tetragonal Ba2 F1 H1 I2 (P-4m2), using the Ba2HFBr2 cell parameters
functional: r2SCAN meta-GGA
min. optical phonon freq. at Γ (imag. as negative): 75.77 cm⁻¹
average high-frequency dielectric constant: 4.219
direction-averaged n(0): 2.054
extraordinary minus ordinary refractive index: -0.006

Ag2ZnSnS4 (I-42m)
functional: CHGNet 0.3.0 (machine-learned potential)
highest phonon frequency at q = 0 for the cell used in the calculation: 298.6 cm⁻¹

orthorhombic Ir3 Mg1 (Cmmm), using the Ir3Zn cell parameters
functional: r2SCAN meta-GGA
electrical resistivity at 300 K: 13 uOhm cm

tetragonal Au1 Cl3 Cs3 K1 (P4/mmm)
functional: BEEF-vdW
cell volume per atom: 45 Å³ per atom

Sc2AlGaN4 (C2/m)
functional: vdW-DF3-opt2
cell volume per atom: 10 Å³ per atom

tetragonal Al1 Cu2 Ir1 (I4/mmm)
functional: r²SCAN+rVV10
average DOS within approximately ±0.2 eV of the Fermi level: 0.476 states/eV per atom
⟨v_F⟩: 5.541 10⁵ m/s

orthorhombic Au3 Cu5 (Cmmm)
functional: EAM (force field)
cell volume per atom: 14 Å³ per atom

triclinic Al2 O11 Sn4 (P-1)
functional: SevenNet-l3i5+D3(BJ) (machine-learned potential)
Voigt–Reuss–Hill shear modulus: 59.79 GPa
Young's modulus E in the Hill approximation: 155.7 GPa
Poisson's ratio ν_H in the Hill approximation: 0.302

hexagonal La1 Rh2 Zn3 (P6/mmm), -1% [1-100] uniaxial strain
functional: r2SCAN meta-GGA
lattice parameter along the a axis: 5.396 angstrom
c-axis length: 4.112 angstrom
density ρ: 8.601 g/cm3
average nearest-neighbor distance: 2.668 angstrom
min. Rh–1NN distance: 2.583 angstrom
maximum distance from Rh to its first-shell neighbors: 2.583 angstrom

trigonal Re1 V2 (P-3m1)
functional: HISS+SOC
average DOS within approximately ±0.2 eV of the Fermi level: 0.512 states/eV per atom
⟨v_F⟩: 5.087 10⁵ m/s

trigonal Ge1 Si4 Sn1 (P3m1)
functional: r2SCAN meta-GGA
remark: without LO-TO splitting
highest optical phonon frequency at Γ: 480 cm⁻¹

monoclinic Ca2 O10 Si1 Sn1 Ti2 (C2)
functional: DFT (PBEsol)
average high-frequency dielectric constant: 4.743
direction-averaged n(0): 2.178

monoclinic I7 In1 Pb1 Sn1 (Cm)
functional: rev-vdW-DF2
enthalpy of formation: -0.9 eV/atom

rhombohedral Be1 Hg3 S3 Te1 (R3m), -2.4% [1-100] uniaxial strain
functional: HSE06 hybrid DFT
lattice parameter along the a axis: 8.020 angstrom
c-axis length: 10.37 angstrom
density ρ: 7.078 g/cm3
average nearest-neighbor distance: 2.305 angstrom
min. Hg–1NN distance: 2.479 angstrom
maximum distance from Hg to its first-shell neighbors: 2.740 angstrom

monoclinic At3 Br5 Hg4 (Cm)
functional: r²SCAN+D3(BJ)
highest phonon frequency at q = 0 for the cell used in the calculation: 231.4 cm⁻¹
mixing energy relative to HgAt2 and HgBr2 in the Cmc21 structure: 8.125 meV atom⁻¹

tetragonal C4 Hf3 V1 (I4/mmm)
functional: PET-OMat-S (machine-learned potential)
B_0: 243 GPa

LaPd4Zn (Cmmm), -4.5% biaxial strain in the (100) plane
functional: r2SCAN meta-GGA
average DOS within approximately ±0.2 eV of the Fermi level: 0.321 states/eV per atom
E(ε) − E(0): 50.25 meV atom⁻¹
direction-averaged in-plane stress σ_ip (positive for tension): -10.01 GPa

In2Ga2PAs3 (P3m1), at 4 GPa
functional: r2SCAN meta-GGA
min. optical phonon freq. at Γ (imag. as negative): 37.78 cm⁻¹

rhombohedral Co1 O12 Y6 (R-3)
functional: SevenNet-l3i5 (machine-learned potential)
elastic stiffness c11: 151.3 GPa
elastic stiffness c12: 165.8 GPa
elastic stiffness c13: 97.55 GPa
elastic stiffness c33: 196.1 GPa
elastic stiffness c44: 33.41 GPa

rhombohedral B3 Mo1 (R-3m)
functional: PBEsol+DMFT
maximum long-time d-shell magnetic moment in the paramagnetic phase: 0.029 μ_B
largest unscreened (instantaneous) d-shell local moment: 1.714 μ_B
QP mass enhancement: 1.044

orthorhombic Ge3 Si1 (Cmcm)
functional: PET-MAD-S 1.6 (machine-learned potential)
directionally averaged lattice thermal conductivity κ_L at room temperature: 48.77 W/m-K
average lattice thermal conductivity of the isotopically pure crystal at room temperature: 55.98 W/m-K

Mg2SnGeSe6 (R3)
functional: r2SCAN meta-GGA
remark: without LO-TO splitting
highest optical phonon frequency at Γ: 253 cm⁻¹

gamma′-GaSe (R-3m), -4.5% equibiaxial strain in (0001), other strain components zero
functional: HSE06+D3
average nearest-neighbor distance: 2.413 angstrom
min. Ga–1NN distance: 2.413 angstrom
maximum distance from Ga to its first-shell neighbors: 2.433 angstrom

tetragonal Ni1 Ti2 (I4/mmm), under biaxial strain of +2.4% in the (001) plane
functional: r²SCAN+rVV10
cell volume per atom: 15 Å³ per atom
experiment: unstrained Ni1 Ti2 (Fd-3m): volume = 14.94 Å³/atom (diffraction)